Computed values

At the DFT-r2SCAN level, rhombohedral Y₃NiPd [No. 146] shows a shear modulus of elasticity of 8 GPa and a Young's modulus of elasticity of 23 GPa.
Experimentally, SiO2 (amorphous) has a Young's modulus of 73 GPa (bulk). Experimentally, SiO2 (amorphous, vitreous) has a shear modulus of 31 GPa (298 K). At the DFT-r2SCAN level, SiO2 [Ia-3d] shows a shear modulus of elasticity of 35 GPa and a Young's modulus of elasticity of 94 GPa.
At the DFT-r2SCAN level, cubic IrSnSb [No. 216] shows a shear modulus of elasticity of 17 GPa and a Young's modulus of elasticity of 49 GPa.
At the r2SCAN+U+rVV10 level, triclinic Li₄Cr₅F₃₀ [No. 2] shows a shear modulus of elasticity of 19 GPa and a Young's modulus of elasticity of 46 GPa.
According to r2SCAN+rVV10, MgHf [P-6m2] has a shear modulus of elasticity of 35 GPa and a Young's modulus of elasticity of 89 GPa.
According to DFT-r2SCAN, RbSrRu3RhAs4 [Pmm2] has a shear modulus of elasticity of 30 GPa and a Young's modulus of elasticity of 78 GPa.
At the DFT-r2SCAN level, orthorhombic NiGe [No. 62] shows a shear modulus of elasticity of 70 GPa and a Young's modulus of elasticity of 182 GPa.
At the DFT-r2SCAN level, Sc3InO6 [Pcca] shows a shear modulus of elasticity of 78 GPa and a Young's modulus of elasticity of 205 GPa.
At the DFT-r2SCAN level, hexagonal Ba₃Cu₃AuSi₂ [No. 189] shows a shear modulus of elasticity of 21 GPa and a Young's modulus of elasticity of 56 GPa.
At the DFT-r2SCAN level, rhombohedral Nb₅WOs₂ [No. 166] shows a shear modulus of elasticity of 115 GPa and a Young's modulus of elasticity of 300 GPa.
According to r2SCAN+rVV10, LiMg6InO8 [I4/mmm] has a shear modulus of elasticity of 122 GPa and a Young's modulus of elasticity of 293 GPa.
According to r2SCAN+U+rVV10, monoclinic MgV₂F₁₂ [No. 4] has a shear modulus of elasticity of 15 GPa and a Young's modulus of elasticity of 37 GPa.
According to r2SCAN+rVV10, monoclinic BaBi₂Ru₈O₂₄ [No. 8] has a shear modulus of elasticity of 35 GPa and a Young's modulus of elasticity of 94 GPa.
At the DFT-r2SCAN level, tetragonal SmAu₂Si₂ [No. 139] shows a shear modulus of elasticity of 54 GPa and a Young's modulus of elasticity of 142 GPa.
According to r2SCAN+U, KFe11O17 [P63/mmc] has a shear modulus of elasticity of 47 GPa and a Young's modulus of elasticity of 126 GPa.
At the r2SCAN+U level, monoclinic CaVSi₂O₆ [No. 15] shows a shear modulus of elasticity of 65 GPa and a Young's modulus of elasticity of 164 GPa.
According to DFT-r2SCAN, CuZn3Zr4N8 [Cm] has a shear modulus of elasticity of 76 GPa and a Young's modulus of elasticity of 200 GPa.
At the DFT-r2SCAN level, orthorhombic CoGa₂ [No. 70] shows a shear modulus of elasticity of 51 GPa and a Young's modulus of elasticity of 136 GPa.
According to r2SCAN+rVV10, PdPtF8 [C2] has a shear modulus of elasticity of 23 GPa and a Young's modulus of elasticity of 60 GPa.
Experimentally, Y2Si2O7 (C2/m) has a shear modulus of 65 GPa. Experimentally, Y2Si2O7 (beta (type C), C2/m) has a Young's modulus of 188 GPa (ceramic, 300 K, nanoindentation). At the r2SCAN+rVV10 level, alpha-Y₂Si₂O₇ [No. 2] shows a shear modulus of elasticity of 57 GPa and a Young's modulus of elasticity of 150 GPa.
According to r2SCAN+rVV10, tetragonal Ba₁₀Bi₄O₃ [No. 139] has a shear modulus of elasticity of 21 GPa and a Young's modulus of elasticity of 53 GPa.
According to DFT-r2SCAN, triclinic NaAg₃Ge₂O₆ [No. 1] has a shear modulus of elasticity of 19 GPa and a Young's modulus of elasticity of 52 GPa.
At the DFT-r2SCAN level, monoclinic Pd₉Zn₉Si₂ [No. 10] shows a shear modulus of elasticity of 48 GPa and a Young's modulus of elasticity of 130 GPa.
According to DFT-r2SCAN, triclinic Hf₉C₂N₈ [No. 2] has a shear modulus of elasticity of 179 GPa and a Young's modulus of elasticity of 433 GPa.